DFT results

compound & symmetry & system & theory & remark & result & expt. \\
\hline
WZrS$_3$Se & P3m1 & - & GFN1-xTB (tight binding) & doubtful: it relaxed to a cell whose proportions differ from the given one's by over 8%; without LO-TO splitting & maximum zone-center phonon frequency (no LO-TO splitting) 394 1/cm & - \\
buetschliite (K$_2$CaC$_2$O$_6$) & - & under biaxial strain of -3% in the (0001) plane & DFT (LDA) & - & strain energy per atom 11.63 meV/atom; avg. in-plane stress (+ = tension) -4.631 GPa & - \\
CaHf$_2$Pb$_2$ & P4/nmm & fixed CaTi$_2$Pb$_2$ cell & DFT-PBEsol & - & mean density of states in a window of roughly ±0.2 eV centred on E$_F$ 0.894 states/eV per atom & - \\
fluorite-type SrCl2 & Fm-3m & - & SevenNet-0 (machine-learned potential) & - & average volume per atom 29.2 Å³/atom & volume = 28.23 Å³/atom (diffraction) \\
Mn2Ta2O7 & Fd-3m & spins alternating (001) planes & DFT-PBEsol & - & theoretical energy gap 1.52 eV & - \\
GeSiN$_2$O & Cm & under biaxial strain of -1.5% in the (001) plane & PET-OMat-S (machine-learned potential) & - & strain energy per atom 5.103 meV/atom; avg. in-plane stress (+ = tension) -4.141 GPa & - \\
Bi$_2$SeTe$_2$ & - & freestanding sheet & DFT-PBE & - & E$_{vac}$ − E$_{CBM}$ 4.60 eV & - \\
CoNiSi & F-43m & - & DFT (LDA) & - & density ρ 6.734 g/cc; avg. NN distance r$_{NN}$ 2.268 Å; a-axis length 5.238 Å; mean Co-site bond distance (CN = 4) 2.268 Å & - \\
CaMnFeP$_2$ & I$\bar{4}$m2 & under biaxial strain of +1% in the (001) plane & DFT-PBEsol & - & (001) out-of-plane strain -0.923 % & - \\
CdSnF$_6$ & R$\bar{3}$ & under biaxial strain of +4.5% in the (0001) plane & DFT (LDA) & doubtful: it relaxed to a cell whose proportions differ from the given one's by over 8% & theoretical energy gap 3.59 eV & - \\
CdPbSeTe & R3m & - & DFT-PBEsol & - & formation energy per atom -0.29 eV/atom & - \\
NaTiNBr & R3m & (11$\bar{2}$0) plane strained biaxially by +2%, remaining dimensions unchanged & DFT-PBEsol & doubtful & mean density of states in a window of roughly ±0.2 eV centred on E$_F$ 0.372 states/eV per atom; DOS spin polarization near E$_F$ 46.29 % & - \\
K2Bi2Ni2O7 & P-3m1 & - & DFT-r2SCAN & - & net magnetic moment μ 0.00 μB/atom & - \\
face-centered cubic platinum & - & - & DFT-PBE & - & elastic stiffness constant C$_{44}$ 64.87 GPa; Poisson's ratio ν$_H$ in the Hill approximation 0.397; polycrystalline longitudinal sound velocity 3.922 km/s; v$_t$ (polycrystal) 1.623 km/s; θ$_D$ from elastic constants 218.7 K & C44 = 76 GPa (fcc), Poisson's ratio = 0.39 (fcc, 293 K), longitudinal speed of sound = 3.96 km/s (polycrystal, 293 K), transverse speed of sound = 1730 m/s, or 1.73 km/s (293 K), Debye temperature = 230 K (fcc) \\
GaBAs$_2$ & R3m & - & PBEsol+D3 & without LO-TO splitting & maximum zone-center phonon frequency (no LO-TO splitting) 643 1/cm & - \\
KRuMnAs$_2$ & I$\bar{4}$m2 & - & DFT-PBEsol & - & average volume per atom 20.4 Å³/atom & - \\